Calculations on RuPdSi4 in R-3m, rhombohedral with PET-OMat-S (machine-learned potential) yield a minimum optical phonon frequency ω_min at the Γ point (imaginary modes negative) of 59.31 1/cm.
Experimentally, CsCu2I3 (Cmcm) has a = 10.548, b = 13.172, c = 6.097 Å (diffraction, on the paper's own axes). Experimentally, unstrained CsCu2I3 (Cmcm) has a density of 5.01 g/cm³ (single crystal). Calculations on CsCu2I3 in Cmcm (+1.5% biaxial strain in the (010) plane) with r²SCAN yield a unit-cell edge length a of 11.60 Å, a b-axis lattice constant of 13.63 Å, a lattice parameter c of 5.594 Å, a mass density of 4.812 g/cm³, an average distance from each atom to its closest neighbor of 2.837 Å and a minimum first-shell coordination distance d_min of Cs of 3.911 Å.
With GGA-PBE, we obtain for Pd2InSb in Pmma, orthorhombic a cell volume per atom of 20.8 Å³/atom.
With GGA-PBE, we obtain for wurtzite zinc sulphide in P63mc, hexagonal (+3% [1-100] uniaxial strain) a mean lateral strain ε_lat of -0.819 %.
With GGA-PBEsol, we obtain for Sc2ZnAl in P4/mmm, tetragonal a cell volume per atom of 18.4 Å³/atom.
With PBE+D3(BJ), we obtain for Cs2CaH2Cl2 in P4/mmm, tetragonal a hole effective mass m_h* harmonically averaged over directions of 3.362 m₀.
With GGA-PBEsol, we obtain for MnFeSb in P4/nmm, tetragonal a heat of formation of 0.06 eV/atom.
With MACE-MPA-0 (machine-learned potential), we obtain for PbTi2SiO6 in P4mm, tetragonal a minimum optical phonon frequency ω_min at the Γ point (imaginary modes negative) of -119.5 1/cm.
With GW (G0W0 from PBEsol), we obtain for BaAl2HfO6 in P4/mmm a calculated lowest direct bandgap of 4.179 eV.
Calculations on HgMg3S4 in P3m1, trigonal with GGA-PBE yield a minimum optical phonon frequency ω_min at the Γ point (imaginary modes negative) of 34.20 1/cm.
With GGA-PBEsol, we obtain for B6P (boron subphosphide) in R-3m, rhombohedral (+2% equibiaxial strain in (10-10)) (remark: without LO-TO splitting) a maximum zone-center phonon frequency (no LO-TO splitting) of 1021 1/cm.
Calculations on Ga2Al3P2As3 in R3m, rhombohedral (+2% [1-100] uniaxial strain) with MACE-MPA-0+D3(BJ) (machine-learned potential) yield an E(ε) − E(0) of 2.813 meV/atom and an axial stress under uniaxial loading (tensile positive) of 2.094 GPa.